First-principles data

rVV10 predicts that YAl2B3N6 (P-6m2) has a cell volume per atom of 12 Å³ per atom.
PET-OMat-S (machine-learned potential) predicts that Ta₅V₂C₆Si (No. 160) has a cell volume per atom of 11 Å³ per atom.
revPBE predicts that ordered In₀.₅Ga₀.₅P₀.₅As₀.₅ (No. 160) has a cell volume per atom of 26 Å³ per atom.
PBE gives KI (P63/mmc) a cell volume per atom of 47 Å³ per atom. Experiment gives KI (Fm-3m) a volume of 44.09 Å³/atom (diffraction).
LDA gives ottemannite tin sesquisulfide (under biaxial strain of +2% in the (010) plane) a cell volume per atom of 23 Å³ per atom. Experimentally, unstrained Sn2S3 (Pnma) has a volume of 23.34 Å³/atom (diffraction).
PBE predicts that TaNbC2 (P-6m2) (at 20 GPa) has a cell volume per atom of 12 Å³ per atom.
SevenNet-l3i5 (machine-learned potential) predicts that ZnMn₃S₄ (No. 164) (1.5 GPa) has a cell volume per atom of 17 Å³ per atom.
LDA predicts that silica (SiO₂) (No. 182) (under biaxial strain of -1.2% in the (101̄0) plane) has a cell volume per atom of 15 Å³ per atom. Experiment gives unstrained SiO2 (P3221) a volume of 12.56 Å³/atom (diffraction).
rVV10 gives Ge₂Sc₂Te₅ (No. 164) a cell volume per atom of 30 Å³ per atom.
MACE-MPA-0 (machine-learned potential) predicts that KOsCa2O6 (Fm-3m) has a cell volume per atom of 15 Å³ per atom.
PBE gives Mn₆Au₈Zn₁₅ (No. 225) a cell volume per atom of 16 Å³ per atom.
GFN1-xTB (tight binding) predicts that B1 indium nitride (under biaxial strain of -1.5% in the (001) plane) has a cell volume per atom of 14 Å³ per atom. Experimentally, unstrained InN (P63mc) has a volume of 15.39 Å³/atom (diffraction).
CHGNet 0.3.0 (machine-learned potential) gives BiAlO₃ (No. 161) (5 GPa) a cell volume per atom of 11 Å³ per atom.
rev-vdW-DF2 gives AlBNAs (No. 160) (2 GPa) a cell volume per atom of 13 Å³ per atom.
vdW-DF2 predicts that ordered MoS₁.₅Se₀.₅ (No. 6) has a cell volume per atom of 21 Å³ per atom.
PBE+U gives RbCuNiF₆ (No. 15) a cell volume per atom of 15 Å³ per atom.
PBEsol gives MnFe3Ni4 (P2/m) (-0.75% biaxial strain in the (001) plane) a cell volume per atom of 11 Å³ per atom.
r2SCAN gives ThGa₂ (No. 191) a cell volume per atom of 22 Å³ per atom. Experimentally, it has a volume of 22.17 Å³/atom (diffraction).
PBEsol predicts that rock-salt zirconium nitride (No. 225) has a cell volume per atom of 12 Å³ per atom. Measurements on it find a volume of 11.99 Å³/atom (diffraction).
PBE gives ordered TiGa₀.₅Al₀.₅ (No. 65) (-0.75% [010] uniaxial strain) a cell volume per atom of 16 Å³ per atom.
SevenNet-l3i5 (machine-learned potential) predicts that SrMgGe (No. 216) has a cell volume per atom of 29 Å³ per atom.
PBEsol predicts that wurtzite CdTe (P63mc) has a cell volume per atom of 34 Å³ per atom. Experiment gives CdTe (F-43m) a volume of 34.01 Å³/atom (diffraction).
PBEsol gives phosphorus pentaselenide (P₂Se₅) (No. 43) a cell volume per atom of 28 Å³ per atom. In experiments on P2Se5 (P21/c), the volume is 26.97 Å³/atom (295 K, diffraction).
CHGNet 0.3.0 (machine-learned potential) predicts that fcc La (Fm-3m) has a cell volume per atom of 38 Å³ per atom. Experiment gives it a volume of 37.03 Å³/atom (diffraction).